{"compound": "Ba₂HgO₂Cl₂", "space_group": "C2/m, no. 12", "method": "HSE06", "computed smallest direct gap [eV]": 5.544}
{"compound": "CdZnS₂", "space_group": "P3m1, no. 156", "system": "under biaxial strain of +2% in the (0001) plane", "method": "DD-PBE0", "computed smallest direct gap [eV]": 2.518}
{"compound": "BaTeI", "space_group": "Immm, no. 71", "method": "r2SCAN", "computed smallest direct gap [eV]": 1.442}
{"compound": "Ba2OTe", "space_group": "P4/nmm", "method": "r2SCAN", "computed smallest direct gap [eV]": 2.188, "experiment": "optical gap = 2.93 eV (for light polarised perpendicular to c, at an unstated temperature, by optical absorption, on a thin flake of a single crystal)"}
{"compound": "Na3As-type sodium antimonide", "system": "at 8 GPa", "method": "QSGW", "computed smallest direct gap [eV]": 2.475, "experiment": "Na3Sb (hexagonal, P63/mmc): band gap = 1.1 eV (n-type photocathode)"}
{"compound": "Ge₃Si₄C₇", "space_group": "R3m, no. 160", "method": "HSE06", "computed smallest direct gap [eV]": 4.250, "hole mass (harmonic mean over directions) [m_e]": 0.552, "shear modulus (Hill average) [GPa]": 183.3, "Young's modulus (Hill average) [GPa]": 429.1, "elastic constant C11 [GPa]": 483.1, "elastic constant C12 [GPa]": 109.6}
{"compound": "Sn2ZrS2Se4", "space_group": "P-3m1", "method": "rVV10", "computed smallest direct gap [eV]": 0.702}
{"compound": "chalcopyrite zinc tin phosphide", "space_group": "I-42d, no. 122", "system": "under biaxial strain of +1.6% in the (100) plane", "method": "DD-r2SCANH+SOC", "computed smallest direct gap [eV]": 1.498, "experiment": "unstrained ZnSnP2 (chalcopyrite, I-42d): band gap = 1.66 eV (at Γ)"}
{"compound": "TlCu₂InCl₆", "space_group": "R-3, no. 148", "system": "at 4 GPa", "method": "HSE06", "computed smallest direct gap [eV]": 3.468}
{"compound": "CsAlSbH", "space_group": "R3m, no. 160", "method": "B1WC", "computed smallest direct gap [eV]": 2.512}
{"compound": "AlB₄N₅", "space_group": "Imm2, no. 44", "system": "under biaxial strain of +2% in the (001) plane", "method": "HSE06", "computed smallest direct gap [eV]": 4.615}
{"compound": "Zn₂ZrO₄", "space_group": "Imma, no. 74", "method": "r2SCAN", "computed smallest direct gap [eV]": 3.156}